ordered Mg0.5Zn0.5Se [P3m1] by HSE -> magnetic moment 0.00 μB per atom
triuranium silicide [C2/m] by r²SCAN -> density 16.17 g/cm³, energy above competing phases 56 meV/atom, cohesive energy 5.47 eV/atom, states at Fermi level 1.68 per eV per atom; vs observed: U3Si (I4/mcm): density = 15.59 g/cm³ (X-ray)
boric oxide [P1] by r2SCAN+rVV10 -> formation energy -2.52 eV per atom; vs observed: B2O3 (amorphous): formation enthalpy = -1254.5 kJ/mol (298 K)
CoSr5P4 [P21/m] by r²SCAN -> volume 27.6 Å³ per atom
NdZn11 [Pm-3m] by r²SCAN -> volume 15.9 Å³ per atom; vs observed: NdZn11 (I41/amd): volume = 16.07 Å³/atom (diffraction)
gray antimony (Sb) by r2SCAN+D4 -> volume 30.8 Å³ per atom; vs observed: volume = 29.96 Å³/atom (4 K, diffraction)
FeV2O4 [I41/amd] by r²SCAN -> largest atomic moment 3.46 μB, magnetisation 0.00 T, size of the spin polarisation at Fermi level 100 %, lead of parallel spins over the best other order -148 meV per magnetic atom; vs observed: FeV2O4 (spinel, Fd-3m): saturation moment per atom = 0.279 μB (4.2 K)
V2SrO5 [Cccm] by r2SCAN+U -> largest atomic moment 1.49 μB, magnetisation 0.19 T, lead of parallel spins over the best other order 1 meV per magnetic atom
Nb4TiTe8 [P63/mmc] by r²SCAN -> formation energy -0.62 eV per atom
ZrIn2SrN4 [P3121] by r²SCAN -> volume 16.5 Å³ per atom
Cr4FeNaS8 [F-43m], start: HSE06 by G0W0 from HSE06 -> band gap by G0W0 from HSE06 1.93 eV, least direct gap within one spin by G0W0 from HSE06 2.07 eV, splitting of the conduction edge between the spins by G0W0 from HSE06 1.32 eV, splitting of the valence edge between the spins by G0W0 from HSE06 0.00 eV
La5Ti4N10 [I4/mmm] by r²SCAN -> volume 14.6 Å³ per atom
HfWO5 [P-1] by r²SCAN -> magnetic moment 0.00 μB per atom
ZnMo2O5 [Cm] by r²SCAN -> density 6.20 g/cm³, energy above competing phases 50 meV/atom, cohesive energy 5.33 eV/atom
Rh2Co [Pnma] by r²SCAN -> density 11.23 g/cm³, energy above competing phases 56 meV/atom, cohesive energy 5.16 eV/atom, states at Fermi level 1.03 per eV per atom
BeMgSe2 [I-42d] by r2SCANh -> calculated least direct gap 3.79 eV, calculated band gap with spin-orbit coupling 3.67 eV, density 3.72 g/cm³, energy above competing phases 45 meV/atom
ZnPdMn [Pnma] by r²SCAN -> formation energy -0.41 eV per atom
GaLiSiSe4 [I222] by HSEsol -> formation energy -0.75 eV per atom
NiNa2KO2 [I4/mmm] by r²SCAN (remark: the magnetic order is undecided) -> largest atomic moment 0.80 μB, magnetisation 0.00 T, lead of parallel spins over the best other order 0.0 meV per magnetic atom
Pd6Si [Cmcm] by PBEsol+DMFT at 600 K with a fixed double counting -> magnetic ions' share of the states at the poorer edge of the gap by DMFT, taken as 0 if there is no gap or a wide band sets it 0.00 %
HfMn2Se4 [P4122] by r2SCAN+rVV10 -> formation energy -1.15 eV per atom
InSn3 [P6/mmm] by r2SCAN+rVV10 -> volume 26.8 Å³ per atom
NiSnSb2S6 [P21/c] by r2SCAN+rVV10 -> density 4.68 g/cm³, energy above competing phases 28 meV/atom, cohesive energy 3.63 eV/atom
In7Te [Fm-3m] by r²SCAN -> density 6.91 g/cm³, energy above competing phases 96 meV/atom, states at Fermi level 0.38 per eV per atom